Simulation summary

With DFT (r2SCAN), we obtain for zinc-blende SiGe (F-43m) (1/1 SL) a mean atomic volume of 21 Å^3/atom.

With MACE-MPA-0 (machine-learned potential), we obtain for MnFeCoNi2 (Pm) (1 + 1 superlattice) a mean atomic volume of 11 Å^3/atom.

With DFT (PBE), we obtain for wurtzite GaP (P63mc) a mean atomic volume of 21 Å^3/atom. Measurements on GaP (F-43m) find a volume of 20.24 Å³/atom (diffraction).

Calculations on Y2ScInN4 (R-3m) (2 + 2 superlattice) with PET-MAD-S 1.6 (machine-learned potential) yield a mean atomic volume of 13 Å^3/atom.

With DFT (PBE), we obtain for NiRuGeSi (P1) (2/2 SL) a mean atomic volume of 13 Å^3/atom.

With DFT (r2SCAN), we obtain for SnMgSiGeN4 (Cm) (1/1 SL) a mean atomic volume of 13 Å^3/atom.

Calculations on Ru2Co2Zn2SiGe (P-4m2) (1/1 SL) with SevenNet-l3i5 (machine-learned potential) yield a mean atomic volume of 13 Å^3/atom.

With SevenNet-0 (machine-learned potential), we obtain for Zr3Hg (Pm-3n) a mean atomic volume of 22 Å^3/atom. Experiment gives it a volume of 21.48 Å³/atom (diffraction).

Calculations on hexagonal La2O3 (P-3m1) with DFT (PBE) yield a mean atomic volume of 17 Å^3/atom. In experiments on La2O3 (Ia-3), the volume is 18.62 Å³/atom (diffraction).

Calculations on FeSeS (P2/m) (1/1 SL) with PET-OMat-S+D3(BJ) (machine-learned potential) yield a mean atomic volume of 15 Å^3/atom.

With PBE+D3(BJ), we obtain for WMoSe4 (P-6m2) a mean atomic volume of 20 Å^3/atom.

With DFT (PBE), we obtain for AlGaAsSb (Pm) (1/1 SL) a mean atomic volume of 27 Å^3/atom.

With DFT (PBEsol), we obtain for TiNbCu2Al4 (P-4m2) a mean atomic volume of 15 Å^3/atom.

Calculations on Gd2LaYO6 (P3m1) (2/2 SL) with SevenNet-l3i5 (machine-learned potential) yield a mean atomic volume of 15 Å^3/atom.

Calculations on TaNbS2F4 (P4/mmm) (2/2 SL) with DFT (PBEsol) yield a mean atomic volume of 19 Å^3/atom.

With PBEsol+D3, we obtain for Cs2CdPbBr6 (P4/mmm) (2/2 SL) a mean atomic volume of 35 Å^3/atom.